DFT results

According to rev-vdW-DF2, tetragonal RuBi$_{4}$Br$_{2}$ (I4/m, no. 87) (+3% biaxial strain in the (110) plane, other dimensions held) has an energy difference ΔE with respect to the unstrained lattice of 9.147 meV/atom and a direction-averaged in-plane stress σ$_{ip}$ (positive for tension) of 1.487 GPa.
At the rVV10 level, tetragonal UCu$_{2}$Si$_{2}$ (P4/nmm, no. 129) (remark: doubtful: it includes the strain energy of another functional's geometry) shows a heat of formation of -0.22 eV per atom.
At the LDA level, AgPd2Zn (Fm-3m) (started as Fm-3m) shows a density of electronic states g(E) within roughly 0.2 eV on either side of the Fermi level of 0.195 states/eV per atom, a mean magnitude of the group velocity on the Fermi surface of 9.174 10⁵ m/s, a Hill shear modulus of 30.39 GPa, a modulus of elasticity (Hill average) of 86.30 GPa, a C$_{11}$ of 187.2 GPa and a C$_{12}$ of 176.1 GPa.
At the r2SCAN level, Pb2NbSnO6 (P4/mmm) (remark: doubtful) shows a density of electronic states g(E) within roughly 0.2 eV on either side of the Fermi level of 0.447 states/eV per atom.
At the EAM (force field) level, CoPt3Ni4 (Imm2) shows a Hill shear modulus of 57.96 GPa, a modulus of elasticity (Hill average) of 158.9 GPa, a polycrystalline Poisson's ratio ν (Hill average) of 0.371, a longitudinal sound speed in the polycrystalline material of 4.325 km/s, a transverse sound velocity v$_{t}$ of the polycrystalline aggregate of 1.960 km/s and a Debye temperature Θ$_{D}$ from the average sound velocity of 286.6 K.
At the PBEsol level, cubic AlN (Fm-3m, no. 225) (-0.75% uniaxial strain along [001]) shows a calculated energy gap of 4.54 eV. In the lab, unstrained AlN (P63mc) shows a band gap of 6.28 eV.
At the RPA@r2SCAN level, cubic CO$_{2}$ (Pa-3, no. 205) shows a ΔE (vs. P42/mnm phase) of -5.69 meV/atom.
At the PBEsol level, CrB-type WB (+2.4% biaxial strain in the (001) plane) shows a V/N of 10.5 A^3/atom. Experiment gives unstrained WB (I41/amd) a volume of 10.27 Å³/atom (diffraction).
According to r2SCANh, stishovite (SiO$_{2}$) (P4$_{2}$/mnm, no. 136) has a calculated minimum direct band gap of 7.327 eV. When SiO2 (P42/mnm) is measured, the optical gap is 8.75 eV (single crystal, 290 K, optical absorption threshold).
According to WC, hexagonal LiTaTe$_{2}$ (P6$_{3}$/mmc, no. 194) has a calculated minimum direct band gap of 0.977 eV.
At the PBEsol level, Y2Pt10In3Ga (Amm2) (on the lattice of Y2Pt10Al3Ga) shows a calculated energy gap of 0.00 eV.
According to vdW-DF-C09, trigonal CsMgBiCl$_{6}$ (P312, no. 149) (at 3 GPa) has a V/N of 28.2 A^3/atom.
At the PBEsol level, Ta8Mg (I4/mmm) shows a calculated energy gap of 0.00 eV.
According to r2SCAN+rVV10, ZnPbGe4N2 (P-6m2) has a density of electronic states g(E) within roughly 0.2 eV on either side of the Fermi level of 0.365 states/eV per atom.
At the r2SCAN level, Mg5NiIn (P4/mmm) (-1.5% biaxial strain in the (001) plane) shows a V/N of 20.1 A^3/atom.
According to HSE06, rhombohedral HfCr$_{3}$C$_{2}$N$_{2}$ (R-3m, no. 166) (remark: not the ground state) has a calculated energy gap of 0.00 eV.
According to PET-OMat-S (machine-learned potential), trigonal GaAl$_{2}$Sb$_{3}$ (P3m1, no. 156) has a C$_{44}$ of 25.55 GPa, a polycrystalline Poisson's ratio ν (Hill average) of 0.250, an empirical-model Hv of 4.349 GPa, a longitudinal sound speed in the polycrystalline material of 4.390 km/s, a transverse sound velocity v$_{t}$ of the polycrystalline aggregate of 2.534 km/s and a Debye temperature Θ$_{D}$ from the average sound velocity of 269.1 K.
According to SevenNet-l3i5 (machine-learned potential), tetragonal CaCuFeGe$_{2}$ (I-4m2, no. 119) (-1.2% biaxial strain in the (001) plane) (remark: not the ground state) has a V/N of 17.1 A^3/atom.
At the OFR2 level, tetragonal CaAuBi (P4/nmm, no. 129) shows a V/N of 26.4 A^3/atom. As measured, CaAuBi (F-43m) has a volume of 26.80 Å³/atom (diffraction).
At the PET-OMAD-S (machine-learned potential) level, Li3MgCd4 (P-4m2) shows a V/N of 18.4 A^3/atom.
At the LDA level, monoclinic C$_{5}$Cl$_{3}$MnO$_{5}$Sn (P2$_{1}$/c, no. 14) (+2% biaxial strain in the (001) plane, other dimensions held) shows an electron band mass of 1.73 m_0.
According to TM, monoclinic Ti$_{2}$IrAl$_{5}$ (C2/m, no. 12) has a V/N of 15.1 A^3/atom.
At the LDA level, monoclinic CuNCO (Cm, no. 8) (+2.4% uniaxial strain along [010]) (remark: doubtful) shows a hole effective mass (harmonic mean over directions) of 3.912 m_0.
At the PBEsol level, orthorhombic CoFe$_{5}$ (Amm2, no. 38) (+1.6% uniaxial strain along [100]) (remark: doubtful) shows a density of electronic states g(E) within roughly 0.2 eV on either side of the Fermi level of 1.168 states/eV per atom, a spin polarisation near the Fermi level of 5.12 %, a maximum atom-resolved spin moment of 1.000 μ_B, an energy difference ΔE with respect to the unstrained lattice of 3.728 meV/atom and a stress along the uniaxial loading direction (positive for tension) of 7.385 GPa.